DFT results

We ran AM05 on Nb$_{2}$CSb MAX phase and found that its theoretical energy band gap is 0.0 eV.
When rock-salt ScN ((111) biaxial strain, ε$_{∥}$ = +3%, ε$_{⊥}$ = 0) is calculated with WC, the theoretical energy band gap is 0.0 eV. In experiments on unstrained ScN (Fm-3m), the band gap is 0.9 eV.
When InGaS$_{3}$ (R3c, #161) (under +1.5% shear between [11$\bar{2}$0] and [1$\bar{1}$00]) is calculated with HSE06@PBE (remark: doubtful: the step to a band edge, which was taken from another method's bands, may not hold here), the theoretical energy band gap is 0.9 eV. In the lab, unstrained InGaS3 (P61) shows a band gap of 2.73 eV (imaging spectroscopic ellipsometry).
When Hf$_{5}$WN$_{6}$ (P4/mmm, #123) is calculated with SCAN, the theoretical energy band gap is 0.0 eV.
We ran DFT (PBE) on Sr$_{2}$SnPbO$_{6}$ (Fm$\bar{3}$m, #225) and found that its theoretical energy band gap is 0.0 eV.
When Ru$_{2}$NbN$_{2}$ (R3m, #160) is calculated with DFT-LDA, the theoretical energy band gap is 0.0 eV.
We ran r2SCAN meta-GGA on Al$_{4}$HfZrC$_{5}$ (R3m, #160) ((11$\bar{2}$0) biaxial strain, ε$_{∥}$ = -3%, ε$_{⊥}$ = 0) and found that its theoretical energy band gap is 0.0 eV.
When 2H-AlP (ε = +3% along [11$\bar{2}$0], all other strain components zero) is calculated with DFT-LDA, the theoretical energy band gap is 1.5 eV. In experiments on unstrained AlP (F-43m), the band gap is 2.5 eV (300 K).
We ran SCAN on layered hexagonal AlN (P63/mmc symmetry prior to optimization) and found that its theoretical energy band gap is 4.1 eV. When AlN (hexagonal, P63mc) is measured, the band gap is 6.28 eV (0 K).
We ran DFT (PBE) on wurtzite GaP (P63mc) and found that its theoretical energy band gap is 1.3 eV. Experiment gives GaP (P63mc) a band gap of 2.19 eV (nanostructure, film, 10 K, photoluminescence excitation).
When TaWCN (Cm) (+4.5% uniaxial strain along [010]) is calculated with DFT (PBEsol), the theoretical energy band gap is 0.0 eV.
When Ba$_{2}$ZrSnO$_{6}$ (P4/mmm, #123) (ε = -3% along [001], all other strain components zero) is calculated with HSE06@PBE, the theoretical energy band gap is 4.5 eV. In experiments on unstrained BaZr0.5Sn0.5O3 (alloy, Pm-3m), the band gap is 4.2 eV (UV-vis diffuse reflectance at room temperature).
When AgCd$_{2}$OH$_{3}$ (P4/mmm, #123) is calculated with DFT (PBE), the theoretical energy band gap is 0.0 eV.
We ran r2SCAN+rVV10 on Cr$_{2}$GeO$_{4}$F$_{2}$ (Pnma, #62) (at the lattice parameters of V$_{2}$GeO$_{4}$F$_{2}$) and found that its theoretical energy band gap is 2.3 eV.
We ran r2SCAN meta-GGA on La4TeS3O4 (Cm) (-1% biaxial strain in the (100) plane) and found that its theoretical energy band gap is 1.1 eV.
We ran HSE06@PBE on ordered Sn$_{0.25}$Si$_{0.25}$Ge$_{0.5}$ (I$\bar{4}$2d, #122) (+1.5% equibiaxial strain in (001)) and found that its theoretical energy band gap is 0.7 eV.
We ran DFT (PBEsol) on ScCu$_{2}$GaO$_{4}$ (P$\bar{3}$m1, #164) (+3% equibiaxial strain in (0001)) and found that its theoretical energy band gap is 0.8 eV.
When hexagonal LaCl3 (P63/m) (+1.2% biaxial strain in the (0001) plane) is calculated with DFT (PBEsol), the theoretical energy band gap is 3.7 eV. As measured, unstrained LaCl3 (P63/m) has a band gap of 7.0 eV.
When γ-TiH (P4$_{2}$/mmc, #131) (-2.4% equibiaxial strain in (001)) is calculated with TPSS, the theoretical energy band gap is 0.0 eV.
We ran DFT (PBEsol) on Sc2AlN3 (P-3m1) (+0.8% uniaxial strain along [0001]) and found that its theoretical energy band gap is 0.3 eV.
We ran DFT (PBE) on CoCuSi$_{2}$As$_{2}$ (R3m, #160) and found that its theoretical energy band gap is 0.0 eV.
We ran DFT (PBE) on a sheet of V2O5 (+1.5% uniaxial strain along a shortest lattice vector) and found that its theoretical energy band gap is 2.0 eV.
We ran PW91 on alpha-MnTe (ε = -4.5% along [0001], all other strain components zero) and found that its theoretical energy band gap is 0.0 eV. In experiments on unstrained MnTe (NiAs type, P63/mmc), the band gap is 1.3 eV.
When zinc-blende CdSe (F-43m) is calculated with GW (G0W0@PBE), the theoretical energy band gap is 1.3 eV. In the lab, CdSe (F-43m) shows a band gap of 1.7 eV (sphalerite, 300 K, direct).